macedonite (lead titanate), -2% [100] uniaxial strain | PBEsol | volume: 12.9 Å³ per atom [measured: unstrained PbTiO3 (P4mm): volume 12.62 Å³/atom (298 K, diffraction)]
Zn4Cu2Ga [I4/mmm] | PBEsol | volume: 14.3 Å³ per atom
NbRh [Cmmm] | vdW-DF-cx | density of states within about 0.2 eV of the Fermi level: 0.922 states/eV per atom | mean Fermi velocity: 3.897 10⁵ m/s
Zr3S3Se2Te [Cm], biaxial ε_∥ = -1.5%, (001) plane | LDA | calculated band gap: 0.00 eV
CdNbNi2 [P4/mmm], in the CdNbPt2 lattice | BEEF-vdW | lowest optical phonon at the zone centre (negative if imaginary): 53.03 cm⁻¹
PtSiS [Pca21] | r2SCAN | volume: 16.3 Å³ per atom
B20 nickel monosilicide | PET-MAD-S 1.6 (machine-learned potential) (remark: without LO-TO splitting) | top optical phonon: 384 cm⁻¹ [measured: NiSi (Pnma): highest zone-centre phonon 398 cm⁻¹ (film, Raman scattering at room temperature)]
Pb5Se4Te [C2/m], +0.75% [001] uniaxial strain | HISS | calculated smallest direct gap: 0.976 eV | energy relative to the unstrained cell: 0.262 meV/atom | uniaxial stress, positive in tension: 0.379 GPa
InGaAl2Sb3As [Cm] | HSE12s | calculated smallest direct gap: 1.256 eV
ZrWSe2Te2 [P3m1] | HSE06 (remark: doubtful: it includes the strain energy of another functional's geometry) | energy of formation: -0.61 eV per atom
Sn2CdS2Se [P3m1] | PET-MAD-S 1.6 (machine-learned potential) | energy of formation: -0.51 eV per atom
Hg3Zn4Se7 [R3] | PET-OMat-S (machine-learned potential) | volume: 26.4 Å³ per atom
beta′-MoO3 [P21/c] | r2SCAN | calculated smallest direct gap: 1.955 eV [measured: MoO3 (orthorhombic alpha-MoO3, Pnma): smallest direct gap 3.2 eV (nanostructure, diffuse reflectance spectroscopy)]
Nb2Co3Cu [R-3m] | HSE06 (remark: doubtful: the cells may be in different spin or electronic states, so their differences needn't come from the stated change; without LO-TO splitting) | top optical phonon: 406 cm⁻¹
VNb2W3 [P4/mmm] | vdW-DF3-opt2 | density of states within about 0.2 eV of the Fermi level: 0.710 states/eV per atom
Ge3TeSe8 [R-3m] | r²SCAN+rVV10 | energy of formation: -0.11 eV per atom
La4PtIn3 [Pmm2] | r2SCAN | energy of formation: -0.74 eV per atom
MgSc2Ag [Fm-3m], in the MgY2Ag lattice | PBEsol+SOC | density of states within about 0.2 eV of the Fermi level: 1.285 states/eV per atom | mean Fermi velocity: 2.604 10⁵ m/s
Sb2AlNAs2 [P3m1] | PET-OMAD-S (machine-learned potential) | volume: 23.3 Å³ per atom
PtAgIn6 [P-6m2] | PET-OMAD-S (machine-learned potential) | elastic constant C11: 13.27 GPa | elastic constant C12: 72.29 GPa | elastic constant C13: 62.76 GPa | elastic constant C33: 109.8 GPa | elastic constant C44: -1.86 GPa
Pd2Fe7 [P-31m], in the Co2Fe7 lattice | LDA | net moment: 0.03 μB per atom
Ta4GeSi [I422] | SCAN+rVV10 (remark: doubtful: it includes the strain energy of another functional's geometry) | energy of formation: -0.42 eV per atom
PbSiC3 [R-3m] | rVV10 (remark: without LO-TO splitting) | top optical phonon: 1525 cm⁻¹
GaAlNAs [P3m1], at 3 GPa | HSE06 | density of states within about 0.2 eV of the Fermi level: 0.091 states/eV per atom
BaHfRuAs2 [I-4m2], on the lattice of BaTaRuAs2 | r2SCAN | mean distance to the nearest neighbour: 2.763 Å | mean distance from the Hf site to its 8 nearest neighbours: 2.711 Å
CsKNaSb [P-3m1], -4.5% [11-20] uniaxial strain | LDA | energy relative to the unstrained cell: 7.256 meV/atom | uniaxial stress, positive in tension: -1.392 GPa
Hf3Mg2 [R-3m] | r2SCAN (remark: without LO-TO splitting) | top optical phonon: 307 cm⁻¹
Y3RuZn2 [P4/mmm] | SevenNet-l3i5 (machine-learned potential) | shear modulus (Hill average): 26.06 GPa | Young's modulus (Hill average): 70.82 GPa | elastic constant C11: 118.9 GPa | elastic constant C12: 69.72 GPa | elastic constant C13: 65.33 GPa | elastic constant C33: 114.5 GPa
chalcopyrite magnesium silicon phosphide [I-42d], -1.5% [001] uniaxial strain | DD-r²SCANH | calculated band gap: 2.06 eV [measured: unstrained MgSiP2 (chalcopyrite, I-42d): band gap 2.34 eV (UV-vis-NIR transmittance)]
Pb2CaS3 [P-3m1] | r2SCAN | mean electron mass: 0.26 electron masses
NaBiSeTe [R3m] | mBEEF | volume: 29.5 Å³ per atom
Nb2RuNi [P4/mmm] | HSE06 | density of states within about 0.2 eV of the Fermi level: 0.720 states/eV per atom | mean Fermi velocity: 5.901 10⁵ m/s | shear modulus (Hill average): 55.87 GPa | Young's modulus (Hill average): 155.1 GPa | elastic constant C11: 259.6 GPa | elastic constant C12: 200.9 GPa